Simulation summary

Formula & Symmetry & Case & Functional & Remark & Mean atomic volume [A^3/atom] & experiment \\
\hline
cesium lead bromide & R-3c, #167 & biaxially strained by +1.5% in the (0001) plane & DFT-PBEsol & - & 39.7 & unstrained CsPbBr3 (Pnma): volume = 39.83 Å³/atom (diffraction) \\
MgZnSe2 & P-4m2 & - & LAK & - & 25.2 & - \\
potassium hexafluoroniobate & Fm-3m, #225 & - & N12 & - & 23.3 & KNbF6 (P-4c2): volume = 16.85 Å³/atom (diffraction) \\
BaInGa$_{3}$ & I-4m2, #119 & biaxially strained by +1% in the (001) plane & r2SCAN-L & - & 24.8 & - \\
Cs5AgCl4 & I4/mmm & -0.8% uniaxial strain along [001] & hybrid DFT (HSE06) & - & 45.9 & - \\
ZnGePAs & Cm & - & DFT-PBEsol & - & 21.1 & - \\
Ba$_{2}$RuZnO$_{6}$ & Fm-3m, #225 & - & hybrid DFT (HSE06) & not the ground state & 13.1 & - \\
ZrNb$_{3}$Pd$_{4}$Ga$_{4}$ & Cm, #8 & - & DFT (r2SCAN) & - & 15.8 & - \\
Ti$_{3}$Pt$_{3}$Ge$_{2}$Pb & I-4m2, #119 & - & PET-OMAD-S (machine-learned potential) & - & 18.3 & - \\
Ge$_{4}$S$_{2}$SeTe & Cm, #8 & at 1.5 GPa & MACE-MPA-0 (machine-learned potential) & - & 22.6 & - \\
CaOCl & C2/m, #12 & - & DFT-PBEsol & - & 20.0 & - \\
delafossite CuAlO2 & R-3m & +2% biaxial strain in the (10-10) plane & r2SCAN-L & - & 10.3 & unstrained CuAlO2 (R-3m): volume = 10.04 Å³/atom (diffraction) \\
CdHg$_{4}$Se$_{3}$Te$_{2}$ & Imm2, #44 & biaxially strained by +1.6% in the (001) plane & Stillinger-Weber (force field) & - & 30.7 & - \\
InYScAl & F-43m & - & DFT-PBEsol & - & 22.2 & - \\
CsRb$_{2}$InBr$_{3}$Cl & Pm, #6 & - & DFT (LDA) & - & 35.9 & - \\
BiSbSeTe$_{2}$ & P2/m, #10 & - & optB88-vdW & - & 33.7 & - \\
KBaAs & F-43m, #216 & - & PET-OMat-S+D3(BJ) (machine-learned potential) & - & 38.9 & - \\
Li$_{5}$TaO$_{5}$ & C2/m, #12 & - & hybrid DFT (HSE06) & - & 9.7 & - \\
BaLu2Se4 & Fd-3m & - & AM05 & - & 32.2 & BaLu2Se4 (Pnma): volume = 27.54 Å³/atom (293 K, diffraction) \\
TiAl3-type VPt$_{3}$ & - & +0.75% [110] uniaxial strain & DFT-PBEsol & - & 14.5 & unstrained VPt3 (I4/mmm): volume = 14.58 Å³/atom (diffraction) \\
Rb$_{3}$WO$_{3}$F$_{3}$ & R3, #146 & - & CHGNet 0.3.0+D3(BJ) (machine-learned potential) & - & 19.3 & - \\
diniobium carbide & P-3m1, #164 & -1.2% [0001] uniaxial strain & MS1 & - & 13.9 & - \\
SrCdOTe & Cmc2$_{1}$, #36 & - & MACE-MPA-0+D3(BJ) (machine-learned potential) & - & 25.5 & - \\
Ga$_{2}$AlP$_{3}$ & Cmc2$_{1}$, #36 & - & DFT-PBEsol & - & 20.2 & - \\